{"formula": "Ni2Sr2As2N", "sg": "C2/m", "case": "Ge incorporated on the As sublattice (GeAs), 1 in 8", "xc": "HSE06 hybrid DFT", "density of states N(E) averaged over approximately EF ± 0.4 eV [states/eV per atom]": 0.390}
{"formula": "Mn3Zr3Ge2Si", "case": "(10-10)-oriented slab, about 11 Å thick (on the ordered crystal's own axes), with Pb for the outermost Ge", "xc": "vdW-DF2", "magnetic moment per atom [μB/atom]": 0.67}
{"formula": "rutile-type SiO2", "case": "Pb incorporated on the Si sublattice (PbSi), 1 in 16", "xc": "r2SCAN meta-GGA", "cell length a [angstrom]": 4.240, "c-axis lattice parameter [angstrom]": 2.718, "mean distance between the dopant and its 6 nearest neighbours [angstrom]": 2.040, "volume change per atom [%]": 4.504}
{"formula": "Th3P4-type Hf3N4", "xc": "rev-vdW-DF2", "calculated largest spacing between adjacent energy levels near the Fermi level [eV]": 1.054, "calculated electronic gap between occupied and empty levels [eV]": 1.054, "experiment": "band gap 1.8 eV (at an unstated temperature, by x-ray absorption and emission)"}
{"formula": "ZrPtZnIn", "sg": "F-43m", "case": "(110) surface, 4.6 Å film", "xc": "r2SCAN meta-GGA", "mean NN distance [angstrom]": 2.764, "height difference between the highest and lowest nuclei in the film [angstrom]": 3.502, "shortest interatomic contact [angstrom]": 2.650}
{"formula": "Cu2NiLa (001)", "sg": "P-1", "case": "18.0 Å film", "xc": "SG4", "density of states N(E) averaged over approximately EF ± 0.2 eV [states/eV per atom]": 0.630}
{"formula": "AgTeF6", "sg": "Fm-3m", "case": "neutral native F interstitial (F_i), 32-atom cell, from the pure elements", "xc": "HSE06 hybrid DFT", "remark": "doubtful: it includes the strain energy of another functional's geometry", "formation energy E_f [eV]": 0.52}
{"formula": "PdNa2H4", "sg": "I4/mmm", "case": "Fe incorporated on the Pd sublattice (FePd), 1 in 4", "xc": "r2SCAN meta-GGA", "cell length a [angstrom]": 5.290, "mean distance between the dopant and its 4 nearest neighbours [angstrom]": 1.608}
{"formula": "Li4Sr3Si2N6", "sg": "C2/m", "case": "neutral Li interstitial, 45-atom cell, from the pure elements", "xc": "DFT (PBEsol)", "formation energy E_f [eV]": 1.90}
{"formula": "Pd2LaSb2 (100)", "sg": "P4/nmm", "case": "4.6 Å film", "xc": "DFT (PBEsol)", "work function [eV]": 4.29}
{"formula": "TaRb3Se2Po2 (110)", "sg": "Fmm2", "case": "21.2 Å film", "xc": "TPSS", "ionization potential [eV]": 4.80}
{"formula": "PdLa2O2 (100)", "sg": "I4/mmm", "case": "3.9 Å film", "xc": "DFT (PBEsol)", "ionization potential [eV]": 3.75}
{"formula": "Ba2CuN2", "sg": "I4/mmm", "case": "neutral B interstitial, 25-atom cell", "xc": "DFT-LDA", "density of states N(E) averaged over approximately EF ± 0.4 eV [states/eV per atom]": 0.390}
{"formula": "Sn2SrRb2S4", "sg": "C2/m", "xc": "r2SCAN meta-GGA", "remark": "doubtful", "orientationally averaged effective hole mass (harmonic average) [m_0]": 0.572}
{"formula": "Al8Cr (001)", "sg": "I4/mmm", "case": "3.9 Å film", "xc": "DFT (PBEsol)", "work function [eV]": 4.38}
{"formula": "TaAg3SSe3", "sg": "R3m", "xc": "DFT (PBEsol)", "K0 [GPa]": 27}
{"formula": "SnCr4S8", "sg": "F-43m", "xc": "DFT-LDA", "density of states N(E) averaged over approximately EF ± 0.4 eV [states/eV per atom]": 0.322, "degree of spin polarisation around EF [%]": 73.46, "largest atomic spin magnetic moment [Bohr magnetons]": 2.806}
{"formula": "spinel Cr2HgO4", "case": "In incorporated on the Hg sublattice (InHg), 1 in 4", "xc": "GAM", "remark": "doubtful: the moment doesn't fit the electron count, so bands are partly filled on this k-mesh", "total spin magnetic moment of the cell [Bohr magnetons]": 24.71, "largest atomic spin magnetic moment [Bohr magnetons]": 3.106}
{"formula": "CuAl2-type NiTa2", "case": "Li incorporated on the Ni sublattice (LiNi), 25% Li", "xc": "r²SCAN+rVV10", "density of states N(E) averaged over approximately EF ± 0.4 eV [states/eV per atom]": 0.908}
{"formula": "powellite (MoCaO4)", "xc": "AM05", "remark": "doubtful: it includes the strain energy of another functional's geometry", "formation energy per atom [eV atom⁻¹]": -2.58, "experiment": "formation enthalpy -2.6626 eV/atom (single crystal, 298 K)"}
{"formula": "TaCs3O4 (100)", "sg": "I-42m", "case": "12.2 Å film", "xc": "MACE-MPA-0 (machine-learned potential)", "surface energy γ [J/m²]": 0.29}
{"formula": "ScBaAs", "sg": "P4/nmm", "xc": "optB88-vdW", "remark": "doubtful: it includes the strain energy of another functional's geometry", "formation energy per atom [eV atom⁻¹]": -0.99}
{"formula": "AlGa6N3P4", "sg": "R3m", "case": "neutral N vacancy (VN) (site 2 of 3), 56-atom cell", "xc": "r²SCAN+D4", "calculated electronic gap between occupied and empty levels [eV]": 0.000}
{"formula": "LaYGe3", "sg": "Cmcm", "case": "(001) surface, 8.0 Å film", "xc": "DFT-LDA", "calculated energy band gap [eV]": 0.00}
{"formula": "Rb2KTeH", "sg": "P4/mmm", "case": "As substituting for Te, 1 in 8", "xc": "r²SCAN+D4", "energy of substitution [eV]": 2.87}
{"formula": "1T-HfS2", "sg": "P-3m1", "xc": "rVV10", "average volume per atom [Å³/atom]": 22.7}
{"formula": "AlN", "sg": "F-43m", "case": "Hf substituting for Al, 3.7% Hf", "xc": "TPSSh", "remark": "doubtful", "total spin magnetic moment of the cell [Bohr magnetons]": 0.250, "largest atomic spin magnetic moment [Bohr magnetons]": 0.049}
{"formula": "BiBa4TeO", "sg": "P2_1/m", "case": "neutral Bi vacancy (VBi), 28-atom cell", "xc": "r2SCAN meta-GGA", "density of states N(E) averaged over approximately EF ± 0.4 eV [states/eV per atom]": 0.730}
{"formula": "Zn2Hg3Te5", "sg": "Cm", "case": "neutral Te vacancy (VTe) (site 1 of 5), 30-atom cell", "xc": "HSE06 hybrid DFT", "calculated largest spacing between adjacent energy levels near the Fermi level [eV]": 0.705, "calculated electronic gap between occupied and empty levels [eV]": 0.705}
{"formula": "Au3Y2Ca (101)", "sg": "P4/mmm", "case": "10.1 Å film", "xc": "r2SCAN meta-GGA", "density of states N(E) averaged over approximately EF ± 0.2 eV [states/eV per atom]": 0.707}
{"formula": "Zn2Mg2Se3Te (010)", "sg": "Cm", "case": "4.2 Å film", "xc": "HISS", "calculated direct gap Eg,dir [eV]": 3.982}
{"formula": "Sn2Si4C3Ge3", "sg": "Pm", "case": "neutral Si vacancy (VSi) (site 3 of 4), 24-atom cell, from the pure elements", "xc": "DFT (PBEsol)", "formation energy E_f [eV]": -0.11}